First-principles data

Mn₂CrSbO₆ (space group P-1, #2) / r2SCAN+U / density 5.54 g/cm³ / energy above competing phases 18 meV/atom
SrBeSi₂S₆ (space group I4/mcm, #140) / r2SCAN+rVV10 / formation energy -1.23 eV/atom
MgZrO₃ (magnesium zirconate) (space group R-3, #148) / HSE06 hybrid DFT / theoretical band gap 6.23 eV
half-Heusler TiIrSb / DD-RSH-CAM with spin-orbit coupling / theoretical band gap 1.46 eV [measured: optical gap 2.4 eV (diffuse reflectance)]
Ni₄GaSi₇ (space group P-43m, #215) / r2SCAN meta-GGA / volume 13.2 Å³/atom
Sr₂Ca₃F₁₀ (space group R-3m, #166) / HSE06 hybrid DFT / theoretical least direct gap 8.89 eV
PdAuIn₂ (space group Fm-3m, #225), (111) facet / r2SCAN meta-GGA / surface energy 0.60 J/m2
Cu2MgI4 (space group I-42m), (001) surface / r2SCAN+rVV10 / surface energy 0.31 J/m2
Cs₄ZnSe₃ (space group P2₁/m, #11) / DD-r2SCANH with spin-orbit coupling / excess of the least direct gap over the band gap by DD-r2SCANH 0.00 eV
Na₂SrTeI₂ (space group Pmmn, #59) / r2SCAN+rVV10 (remark: or more) / hole mass in the heaviest direction 50 mₑ
Ni₁₂FeO₁₃ (space group R-3, #148) / r2SCAN+U / volume 9.2 Å³/atom
FeNiB (space group C2, #5) / r2SCAN meta-GGA (remark: the magnetic order is undecided) / magnetic moment 0.84 μB/atom
calcium acetylide-III (space group C2/m, #12) / r2SCANh / theoretical band gap 3.38 eV
MoTc2B (space group Cmcm), (041) surface / r2SCAN meta-GGA / surface energy 3.27 J/m2
VF₂ (vanadium(II) fluoride) (space group P-3m1, #164) / r2SCAN+U+rVV10 / bulk modulus 48 GPa
Hf₄Ti₃In₂PbB₆N₂ (space group R-3m, #166) / r2SCAN meta-GGA / density 9.54 g/cm³ / energy above competing phases 50 meV/atom / cohesive energy 6.23 eV/atom / states at Fermi level 0.34 per eV per atom
ScNi₄Ge₂ (space group P4₂/mnm, #136) / r2SCAN meta-GGA / shear modulus 60 GPa / Young's modulus 161 GPa
Sb₈O₉ (space group R3m, #160) / G₀W₀@r2SCAN (with r2SCAN's spin-orbit coupling added) / theoretical least direct gap by G0W0 with spin-orbit coupling 3.26 eV / theoretical excess of the least direct gap over the band gap by G0W0 with spin-orbit coupling 0.27 eV
NbSn2 (space group I4/mcm) / r2SCAN meta-GGA / density 8.14 g/cm³ / energy above competing phases 40 meV/atom / cohesive energy 4.39 eV/atom / states at Fermi level 0.63 per eV per atom [measured: NbSn2 (Fddd): density 8.08 g/cm³]
zircon-type scandium arsenate (space group I4₁/amd, #141) / r2SCAN+rVV10 / volume 11.4 Å³/atom
Co₉Ti₃Si₁₆B₂O₅₀ (space group P1, #1) / r2SCAN+U+rVV10 / density 2.49 g/cm³ / energy above competing phases 130 meV/atom
Ta₂C (tantalum hemicarbide) (space group Pbcn, #60), (010) facet / r2SCAN meta-GGA / work function 3.55 eV
Ta₂BS₂ (space group R-3m, #166) / r2SCAN+rVV10 / density 8.88 g/cm³ / energy above competing phases 59 meV/atom / cohesive energy 6.90 eV/atom / states at Fermi level 0.26 per eV per atom
Li5MgNbN4 (space group Pmmn), C on N's site / the study of a defect (r2SCAN, along one configuration coordinate) / room-temperature width of the acceptor's emission band 0.52 eV / defect's Huang-Rhys factor 8.0